Computed values

ordered Mg2Zn0.5Hg0.5As2 [P3m1, No. 156] (under uniaxial strain of -3% in the [0001] direction) was studied in HSE06 hybrid DFT, where its lattice constant a equals 4.241 Å, its lattice constant c equals 13.17 Å, its density equals 5.366 g/cm³, its mean distance to the nearest neighbour equals 2.670 Å, its shortest distance from Mg to its first shell of neighbours equals 2.585 Å and its longest distance from Mg to its first shell of neighbours equals 3.000 Å.

PdHF6 [C2/m, No. 12] was studied in r²SCAN+D3(BJ) (remark: doubtful), where its lattice constant a equals 4.946 Å and its lattice constant b equals 8.194 Å.

Within HISS, CoRu5Sn6 [C2/m] is found to have a volume of 19 Å³ per atom.

FePd3 [Pmmn, No. 59] (parallel magnetic moments) was studied in DFT-LDA, where its net moment equals 1.0 μB per atom. When FePd3 (Cu3Au type, Pm-3m) is measured, the saturation moment per atom is 1 μB (approximate value).

Within HSEsol, CuAgTlAlS4 [I-4] is found to have a calculated band gap of 1.2 eV.

Within DFT (PBEsol), MgHg2S3 [P-3m1, No. 164] (cell parameters taken from MgHg2Se3) is found to have a calculated band gap of 0.0 eV.

Within r2SCAN meta-GGA, NiSn2 [I4/mcm, No. 140] is found to have an energy of formation of 0.0 eV per atom.

AgAuZnSiTe4 [I-4, No. 82] was studied in CAM-B3LYP, where its volume equals 30 Å³ per atom.

ordered AlGaS2.5Se0.5 [C2, No. 5] was studied in DFT (PBEsol), where its lowest optical phonon at the zone centre (negative if imaginary) equals 87.74 cm⁻¹.

ErTi2Ga4 [I4/mmm, No. 139] ((001) in-plane biaxial strain of +1.5%) was studied in DFT (PBEsol), where its net moment equals 0.4 μB per atom. In experiments on unstrained ErTi2Ga4 (I4/mmm), the saturation moment per atom is 1.286 μB (magnetisation).

Within PET-OMat-S+D3(BJ) (machine-learned potential), C8H4N2 [P2_1/c, No. 14] is found to have a volume of 11 Å³ per atom. In experiments on it, the volume is 11.77 Å³/atom (293 K, diffraction).

Within B1WC, ordered In0.5Ga0.25Al0.25O [I-4, No. 82] is found to have a calculated band gap of 2.5 eV.

Within DFT (PBEsol), TaW3 [Immm, No. 71] is found to have a density of states within about 0.2 eV of the Fermi level of 0.365 states/eV per atom and a mean Fermi velocity of 7.949 10⁵ m/s.

Ti3N [P6_322, No. 182] was studied in MACE-MPA-0 (machine-learned potential), where its volume equals 14 Å³ per atom.

Within r²SCAN+rVV10, TaRh [P4/nmm, No. 129] (remark: doubtful: it includes the strain energy of another functional's geometry) is found to have an energy of formation of -0.4 eV per atom.

Zn6InO8 [Fm-3m, No. 225] (cell parameters taken from Cu6InO8) was studied in r2SCAN meta-GGA (remark: doubtful: the average over energy may be far from the value at the Fermi level itself, and can even change the other way), where its density of states within about 0.4 eV of the Fermi level equals 0.271 states/eV per atom.

Within r²SCAN+D4, ordered Mg0.25Zn0.75S [P3m1, No. 156] is found to have a hole mass (harmonic mean over directions) of 0.539 m_e.

Within r2SCAN meta-GGA, RhNiSi3Ge [P2/m, No. 10] is found to have a calculated band gap of 0.0 eV.

InBi [P-6m2, No. 187] was studied in DFT (PBEsol), where its density of states within about 0.2 eV of the Fermi level equals 0.543 states/eV per atom and its mean Fermi velocity equals 9.781 10⁵ m/s.

ordered Ba0.25Ca0.75S [P4/mmm, No. 123] was studied in SevenNet-l3i5 (machine-learned potential), where its shear modulus (Hill average) equals 27.31 GPa, its Young's modulus (Hill average) equals 69.00 GPa, its elastic constant C11 equals 81.61 GPa, its elastic constant C12 equals 39.05 GPa, its elastic constant C13 equals 23.31 GPa and its elastic constant C33 equals 103.2 GPa.

SrAsP [Pna2_1, No. 33] was studied in r2SCAN meta-GGA, where its volume equals 29 Å³ per atom.

MgAg5Zn2 [I4/mmm] was studied in PET-OMAD-S (machine-learned potential), where its volume equals 16 Å³ per atom.

NbW2Co4 [I4mm] was studied in DFT (PBEsol), where its net moment equals 0.5 μB per atom.

Within TASK, Cs2PuO2Cl4 [C2/m, No. 12] is found to have a largest spin moment on one atom of 2.661 μB.